Computed values

DFT (PBEsol) gives Lu10 N1 P1 (space group P2/m) a ΔEf of -0.48 eV per atom.
AM05 gives Al1 Ir2 Ti1 Y1 (space group I-4m2) a V/N of 18.0 Å3/atom.
DFT (PBEsol) predicts that Mg1 Mo1 Pt6 (space group P4/mmm) has a ΔEf of -0.46 eV per atom.
PET-MAD-S 1.6 (machine-learned potential) gives Br2 Cl2 Li2 Mg1 (space group Cmmm) a lowest optical phonon frequency at Γ (imaginary shown as negative) of 76.66 cm⁻¹.
r2SCAN meta-GGA predicts that Fe2 Na1 S4 Tl1 (space group Cm) (remark: not the ground state; doubtful: the cell and its end members may not have kept one structure) has a formation energy referenced to the C2/m phases of TlFeS2 and NaFeS2 of 26.73 meV atom⁻¹.
rMS-RPBEl gives Ga2 Mg1 S3 Te1 (space group P1) a V/N of 25.8 Å3/atom.
PBEsol+DMFT gives Mg1 Rh1 Zn1 (space group Imma) (same cell size and shape as MgAgZn) a theoretical band gap of 0.00 eV.
MACE-MPA-0+D3(BJ) (machine-learned potential) predicts that Ca1 Cd1 O1 S1 (space group P6_3mc) (same cell size and shape as CaCdOSe) (remark: without LO-TO splitting) has a highest phonon wavenumber at q = 0 (without LO–TO splitting) of 504 cm⁻¹.
r2SCAN meta-GGA gives MgZnSiS4 (space group Imma) (remark: doubtful) a mean high-frequency relative permittivity of 6.289 and a polarization-averaged long-wavelength refractive index of 2.508.
AM05 gives HfGe (space group P63/mmc) (started as NiAs type) a theoretical band gap of 0.00 eV. Experiment gives HfGe (Pnma) a band gap of 0 eV (metallic, no gap).
rVV10 gives Ga1 In1 S1 Se1 (space group P6_3mc) (remark: doubtful: the gap is so narrow that the bands may be inverted) an average electron effective mass of 0.10 m_e.
optB88-vdW predicts that IrGe (space group R-3m) has a theoretical band gap of 0.00 eV. As measured, IrGe (B13, MnP type, Pnma) has a band gap of 0 eV (a metal, no gap).
HSE06+D3(BJ) predicts that Ac1 F2 I1 (space group P-3m1) has a lowest optical phonon frequency at Γ (imaginary shown as negative) of 36.37 cm⁻¹.
PET-OMat-S+D3(BJ) (machine-learned potential) predicts that Mg1 S2 Zn1 (space group Pmn2_1) has a Tr(κL)/3 at room temperature of 7.075 W/mK and a lattice thermal conductivity (κxx + κyy + κzz)/3 at room temperature with one isotope per element of 7.246 W/mK.
DFT-LDA gives InAl3P3Bi (space group P3m1) a N(E) within ~0.2 eV of EF of 0.108 states/eV per atom.
r2SCAN meta-GGA gives Ni2 Si2 Yb1 (space group I4/mmm) (biaxial ε∥ = +1.5%, (100) plane) (remark: doubtful: two programs disagree under PBEsol) a cell length c of 9.700 angstrom, a shortest Yb nearest-neighbour distance of 3.039 angstrom and an ε⊥ (normal to the (100) plane) of -1.200 %.
AM05 predicts that BaPdZnIn (space group R3m) has a ΔEf of -0.43 eV per atom.
r2SCAN meta-GGA predicts that Ca2InIO6 (space group R3) has a ΔEf of -1.70 eV per atom.
DFT (PBEsol) predicts that hexagonal lithium peroxide (space group P6_3/mmc) (biaxial ε∥ = +0.8%, (10-10) plane) has a lowest optical phonon frequency at Γ (imaginary shown as negative) of 122.4 cm⁻¹, a Tr(κL)/3 at room temperature of 5.220 W/mK, a phonon thermal conductivity perpendicular to the c-axis at room temperature of 5.572 W/mK, a lattice thermal conductivity κL along c at room temperature of 4.515 W/mK and a lattice thermal conductivity (κxx + κyy + κzz)/3 at room temperature with one isotope per element of 5.263 W/mK.
HSE06 hybrid DFT predicts that Pb2 S1 Se1 Sn2 Te2 (space group Pm) has a V/N of 30.4 Å3/atom.
SevenNet-0 (machine-learned potential) predicts that Cr1 F6 Pb1 (space group R-3) (remark: doubtful: it relaxed to a cell whose proportions differ from the given one's by over 8%) has a V/N of 18.0 Å3/atom.
DFT (PBEsol) gives C1 Ge7 Sn4 (space group P3m1) a N(E) within ~0.4 eV of EF of 0.236 states/eV per atom.
DFT (PBEsol) gives C1 Ga1 La2 Ni1 (space group P4/mmm) a (ρλ)_ab of 21.41 10⁻¹⁶ Ω m², a ρλ along the c-axis of 9.919 10⁻¹⁶ Ω m², a polycrystalline Poisson's ratio ν (Hill average) of 0.315, a longitudinal sound velocity vl (polycrystalline) of 4.537 km/s, a transverse sound velocity vt of the polycrystalline aggregate of 2.356 km/s and a Debye temperature ΘD from the average sound velocity of 286.6 K.
r2SCAN meta-GGA gives Cd1 Cu2 Ge1 Se1 Te3 (space group Cm) (biaxial ε∥ = +0.75%, (001) plane) (remark: without LO-TO splitting) a highest phonon wavenumber at q = 0 (without LO–TO splitting) of 232 cm⁻¹.